As₂CaO₈Sn (C2/m) was studied in SevenNet-l3i5+D3(BJ) (machine-learned potential), where its GH equals 36.98 GPa, its isotropic Young's modulus in the Voigt–Reuss–Hill (VRH) scheme equals 91.21 GPa, its Poisson's ratio (Hill) equals 0.233, its longitudinal wave speed cL in a polycrystal equals 4.906 km/s, its polycrystalline transverse sound velocity equals 2.894 km/s and its θD from elastic constants equals 399.2 K.
Ge₂LaPt (Cmcm) (+3.6% [010] uniaxial strain, lateral dimensions fixed) was studied in DFT (r2SCAN), where its electronic density of states near the Fermi level (within about 0.2 eV) equals 0.346 states/eV per atom, its strain energy per atom equals 13.59 meV per atom and its uniaxial stress (+ tensile, − compressive) equals 5.615 GPa.
Within PBEsol+DMFT, Fe5Ga2Si (I4/mmm) is found to have a largest local d moment surviving at long times in the paramagnet of 2.116 μB and a largest equal-time local magnetic moment of any d shell of 2.461 μB.
Ag₃Ir₄ (I4/mmm) was studied in DFT (PBEsol), where its softest optical mode frequency at q = 0 (negative if unstable) equals 40.03 cm^-1.
Al4P3Bi (I-42m) (on the lattice of Ga4P3Bi) was studied in PET-OMAD-S (machine-learned potential), where its GH equals 35.19 GPa, its isotropic Young's modulus in the Voigt–Reuss–Hill (VRH) scheme equals 91.13 GPa, its second-order elastic constant C11 equals 106.1 GPa, its second-order elastic constant C12 equals 57.96 GPa, its second-order elastic constant C13 equals 58.68 GPa and its second-order elastic constant C33 equals 103.6 GPa.
Experimentally, unstrained C4H5NO4S (P-1) has a volume of 10.29 Å³/atom (150 K, diffraction). Within PET-MAD-S 1.6+D3(BJ) (machine-learned potential), C4H5NO4S (P-1) (-1% biaxial strain in the (100) plane) is found to have a volume of 10 Å3/atom.
As₃B₂In₂P (Cm) ((010) plane strained biaxially by +1.5%) was studied in DFT (PBEsol), where its theoretical band-gap energy equals 0.0 eV.
AlCd₂CrO₅ (Ima2) was studied in PBE+U, where its net magnetization equals 0.3 Bohr magnetons per atom.
Within r2SCAN+D4, AlLaO₆P₂ (R3̄m) is found to have a volume of 11 Å3/atom.
NaCrSe2 (P-3m1) (at 4.5 GPa) was studied in PBEsol+DMFT, where its largest local d moment surviving at long times in the paramagnet equals 3.146 μB and its largest equal-time local magnetic moment of any d shell equals 3.353 μB.
Al₂NiSe₄ (C2/m) was studied in BEEF-vdW (remark: not the ground state; doubtful), where its electronic density of states near the Fermi level (within about 0.2 eV) equals 0.519 states/eV per atom.
Au₂Mo₂O₇ (P1̄) was studied in PBE0-1/3, where its theoretical direct band gap equals 3.420 eV.
Within DFT (PBEsol), Cd₃Se₂Sn₂Te₃ (C2/m) is found to have a θD from elastic constants of 199.7 K.
AlCuGa₄Te₈ (P4̄2m) was studied in DFT (PBEsol), where its enthalpy of formation equals -0.3 eV/atom.
Within mBEEF, ordered Sn₀.₅Ge₀.₅O₂ (Cmmm) ((100) plane strained biaxially by -2.4%) is found to have an effective mass of electrons of 0.24 mₑ.
Within HSE06+D3(BJ), SbSe₂ (P3̄m1) is found to have a theoretical band-gap energy of 0.0 eV.